DFT results

Pt (platinum) (I4/mmm), (110) facet, 11.9 Å thin film / HSE06 / computed VBM–CBM gap: 0.0 eV; vs measured: bulk Pt (Fm-3m): band gap = 0 eV (a metal, no gap)
Y₃Pt₂PdIn₂Sn (010) surface (Amm2), 19.9 Å thin film / PBEsol (remark: doubtful) / mean density of states in a window of roughly ±0.2 eV centred on EF: 0.570 states/eV per atom
yavapaiite-type BaZrP₂O₈ / HSE06 / a: 8.658 Å / cell parameter along the b axis: 5.320 Å / lattice constant c: 7.919 Å; vs measured: a = 8.563, b = 5.308, c = 7.896 Å (298 K, powder X-ray diffraction, on the paper's own axes)
YZn₂Ga₂ (I4/mmm) / PBEsol / bulk modulus B0: 88 GPa
MnIrCl₆ (C2), 2D sheet, 2 monolayers / r²SCAN+rVV10 / ionization potential (IP): 6.6 eV
Ti₃Co₄Zn (C2/m) / PBEsol / mean density of states in a window of roughly ±0.4 eV centred on EF: 0.748 states/eV per atom / degree of spin polarisation around EF: 24.44 % / largest local spin magnetic moment μ_spin: 0.610 μ_B
Ca2SnO4 (Pbam) / HISS / computed maximum bandgap in the neighbourhood of the Fermi energy: 5.505 eV / computed energy separation between the highest filled and lowest empty states: 5.505 eV; vs measured: band gap = 5.05 eV
RhPt₈Al₂ (C2/m) / PBEsol / formation energy: -0.5 eV per atom